Calculated properties

According to HSEsol+SOC, In2AsP (P-4m2) (-1.2% biaxial strain in the (001) plane) has a calculated E_gap of 0.73 eV. According to HSE06@PBE, A-type Y2O3 (P-3m1) (-1% biaxial strain in the (10-10) plane) has a calculated E_gap of 5.96 eV. In the lab, unstrained Y2O3 (Ia-3) shows a band gap of 5.6 eV (approximate). At the PBE level, K2AgAlCl6 (No. 225) (+0.8% biaxial strain in the (001) plane) shows a strain energy of 0.423 meV atom⁻¹ and an average in-plane stress (σ_xx + σ_yy)/2 (tensile > 0) of 0.316 GPa. According to MS2, a two-dimensional crystal of As (remark: doubtful: it relaxed to a cell whose proportions differ from the given one's by over 8%) has an electron affinity (EA) of 3.73 eV. At the r2SCAN level, smithsonite (ZnCO3) (R-3c) (remark: doubtful) shows an average volume per atom of 9.4 Å3/atom. Experiment gives it a volume of 9.39 Å³/atom (diffraction). According to PET-MAD-S 1.6 (machine-learned potential), B31 NiSi (-1% uniaxial strain along [010]) has an average volume per atom of 11.9 Å3/atom. When unstrained NiSi (Pnma) is measured, the volume is 12.15 Å³/atom (diffraction). According to PBE, AlB2-type TiB2 (P6/mmm) has an elastic modulus C33 of 454.5 GPa, an elastic modulus C44 of 258.4 GPa, a Hill-averaged Poisson ratio of 0.120, a longitudinal sound velocity v_l (polycrystalline) of 11.51 km/s, an isotropic aggregate V_S of 7.567 km/s and a Debye temperature derived from elastic moduli of 1207 K. When it is measured, the C33 is 440 GPa (hexagonal, single crystal, 298 K), the C44 is 250 GPa (hexagonal, single crystal, 298 K), the Poisson's ratio is 0.11 (298 K), the longitudinal speed of sound is 11.3 km/s (ceramic, average over several tests, plate impact tests), the transverse speed of sound is 7.31 km/s (typical polycrystalline ceramic, density 4.48 g/cm3) and the Debye temperature is 842 K. According to PBE, wurtzite GaN (+3% shear strain between [1-100] and [0001]) has a calculated smallest valence-to-conduction band gap at the same k-point of 1.543 eV. Experimentally, unstrained GaN (2H, P63mc) has a band gap of 3.4 eV. According to GW (G0W0@PBE), 3C-SiC (F-43m) (+2.25% biaxial strain in the (110) plane, other dimensions held) has a calculated smallest valence-to-conduction band gap at the same k-point of 5.255 eV. As measured, unstrained SiC (cubic, F-43m) has a smallest direct gap of 6.0 eV (300 K). At the PET-MAD-S 1.6 (machine-learned potential) level, ordered Ba0.5Sr0.5ZrO3 (No. 225) (+1.6% biaxial strain in the (111) plane) shows a strain energy of 6.584 meV atom⁻¹ and an average in-plane stress (σ_xx + σ_yy)/2 (tensile > 0) of 4.459 GPa. According to PBE, ordered Ga0.25Al0.75Sb (No. 160) (-0.75% biaxial strain in the (0001) plane) has a cell parameter a of 4.372 Å, a c of 43.28 Å, a crystallographic density D_x of 4.433 g/cm3, an average nearest-neighbour interatomic distance of 2.684 Å, a minimum distance from Ga to its nearest neighbors of 2.683 Å and a longest Ga–neighbour distance in the first coordination sphere of 2.689 Å. At the rev-vdW-DF2 level, NbWTe4 (No. 187) shows an average volume per atom of 26.0 Å3/atom.